DFT results

formula	space group	system	method	volume [Å³ per atom]	measured
AlGa<sub>4</sub>InAs<sub>6</sub>	P3m1	-	PET-MAD-S 1.6 (machine-learned potential)	23.8	-
PdMgSrGe<sub>2</sub>	F222	-	DFT-HSE06	20.9	-
Y2CuAu	Fm-3m	-	OFR2	21.5	-
Ag4S5O	C2	-	DFT-PBEsol	18.4	-
ScSb<sub>3</sub>Se<sub>6</sub>	R3m	-	PET-OMat-S+D3(BJ) (machine-learned potential)	25.9	-
cubic indium mononitride	-	at 2.5 GPa	AM05	15.2	InN (P63mc) at ambient pressure: volume = 15.39 Å³/atom (diffraction)
Bi<sub>2</sub>Sn<sub>2</sub>O<sub>7</sub> (bismuth tin oxide)	C2/m	at 12 GPa	r²SCAN+D3(BJ)	12.3	-
WHfGeSi<sub>3</sub>	P4mm	-	PET-OMAD-S (machine-learned potential)	14.9	-
In<sub>3</sub>AlZn<sub>2</sub>Ti<sub>6</sub>	I4mm	-	PET-OMAD-S (machine-learned potential)	16.8	-
BiNaKRb	F-43m	-	DFT-r2SCAN	36.3	-
Sr2AgP	R-3m	-	DFT (LDA)	29.9	-
Zr<sub>2</sub>ScMgC	P4/mmm	-	SCAN	19.3	-
Cd<sub>2</sub>Mg<sub>2</sub>Se<sub>3</sub>S	Pmm2	-	DFT-r2SCAN	21.1	-
ZnMg<sub>5</sub>O<sub>6</sub>	P4/mmm	at 6 GPa	DFT-PBEsol	9.1	-
NaC (disodium acetylide)	Immm	-	DFT-PBEsol	17.5	volume = 18.05 Å³/atom (diffraction)
TiCu<sub>2</sub>Ag<sub>2</sub>Te<sub>4</sub>	I-42m	(001) plane strained biaxially by -0.75%	DFT-r2SCAN	26.4	-
LuScAu2O6	P2/m	+4.5% biaxial strain in the (100) plane	HISS	14.1	-
Al2B4N3P3	C222	+3% uniaxial strain along [100]	PET-OMat-S (machine-learned potential)	10.5	-
BiAgSrBa	F-43m	at 6 GPa	DFT-HSE06	30.5	-
SrGe2Te3	P-3m1	-	MS-B86bl	30.4	-
Al<sub>2</sub>NP	Pmn2<sub>1</sub>	-	MS-B86bl	14.9	-
PtHfSr	P4/nmm	-	DFT (LDA)	25.4	-
dhcp palladium	P6<sub>3</sub>/mmc	ε_[11-20] = +0.8%, uniaxial	vdW-DF-cx	14.7	unstrained Pd (Fm-3m): volume = 14.71 Å³/atom (diffraction)
Ba3SeTe2	Immm	-	optPBE-vdW	41.8	-